At the optB88-vdW level, Nb₃AsP₂ [Fdd2] shows a cell volume per atom of 16.9 A^3/atom.

According to r2SCAN meta-GGA, the niobium tantalum oxide Nb₃TaO₈ [C222] (-1% isotropic strain within the (100) plane) has a cell volume per atom of 11.8 A^3/atom.

According to DFT (PBEsol), intermetallic In₆Sn [C2/m] has a cell volume per atom of 25.8 A^3/atom.

According to PET-OMat-S (machine-learned potential), In₃AlP₂As₂ [Cm] (+2% isotropic strain within the (001) plane) has a cell volume per atom of 27.0 A^3/atom.

According to rigid-ion Morse (force field), the barium titanium oxide BaTiO₃ [C222₁] (remark: doubtful) has a cell volume per atom of 13.3 A^3/atom. In experiments on BaTiO3 (R3m), the volume is 12.83 Å³/atom (diffraction).

At the DFT (PBE) level, intermetallic CuAuSn [I4/mmm] shows a cell volume per atom of 18.8 A^3/atom.

According to DFT (PBE), the barium strontium hafnium oxide BaSrHf₂O₆ [Cmmm] has a cell volume per atom of 14.5 A^3/atom.

According to MACE-MPA-0 (machine-learned potential), CrCuSeTe [P3m1] (uniaxial strain ∥ [0001]: -1.6%) has a cell volume per atom of 19.8 A^3/atom.

At the DFT (PBE) level, the hafnium cobalt phosphide HfCoP [Pnma] shows a cell volume per atom of 13.6 A^3/atom.

According to SevenNet-0 (machine-learned potential), Sr2IrO4 [I4/mmm] has a cell volume per atom of 14.3 A^3/atom. Measurements on Sr2IrO4 (I41/acd) find a volume of 13.89 Å³/atom (diffraction).

According to PET-OMAD-S (machine-learned potential), alpha-cristobalite SiO₂ [P4₁2₁2] has a cell volume per atom of 14.9 A^3/atom. As measured, SiO2 (P41212) has a volume of 14.40 Å³/atom (338 K, diffraction).

At the DFT (PBEsol) level, the aluminum antimonide AlSb (remark: doubtful) shows a cell volume per atom of 29.3 A^3/atom. When it is measured, the volume is 28.86 Å³/atom (diffraction).